Simulation summary

* TiSi₂C₃ (P6₃mc): GLLB-SC theoretical smallest direct gap 2.163 eV
* BaCa₂Ti₃O₉ (Cmmm), constrained to the BaSr₂Ti₃O₉ lattice: revPBE (remark: doubtful) hole mass (harmonic mean over directions) 1.211 m_e
* ferruccite (NaBF4) (Cmcm), -1% biaxial strain in the (001) plane: r2SCAN theoretical smallest direct gap 9.060 eV
* Ta₂Mo₂S₇Se (P3m1): PBE+D3(BJ) formation energy -1.03 eV/atom
* LuScO₂Cl₂ (P4mm): SevenNet-l3i5+D3(BJ) (machine-learned potential) (remark: doubtful: it relaxed to a cell whose proportions differ from the given one's by over 8%) volume 15.0 Å³/atom
* PdPtTe₂ (Pmmm): PBEsol volume 26.7 Å³/atom
* hexagonal close-packed lutecium, uniaxially strained by -0.75% along [0001]: PET-OMAD-S (machine-learned potential) (remark: without LO-TO splitting) highest zone-center phonon 115 cm-1
* SrCaSn₂O₆ (Fm3̄m), P = 5 GPa: revTPSS hole mass (harmonic mean over directions) 0.964 m_e
* SrC₂N₂Te₂ (C2/c): PBEsol volume 23.0 Å³/atom
* InGaSeTe (P6̄m2), uniaxially strained by +3.6% along [112̄0]: PBE+D3 volume 31.4 Å³/atom
* vanadium hemicarbide (V₂C) (Fd3̄m): PBEsol density 5.876 g/cm³, mean distance to the nearest neighbour 1.995 Å, lattice constant a 8.016 Å, mean distance from the V site to its 3 nearest neighbours 1.995 Å [experimental value: V2C (hexagonal close-packed, P63/mmc): density 5.665 g/cm³]
* cubic SrSnO3 (Pm-3m), at 2.5 GPa: PBEsol volume 13.2 Å³/atom [experimental value: SrSnO3 (Pnma) at ambient pressure: volume 13.07 Å³/atom (diffraction)]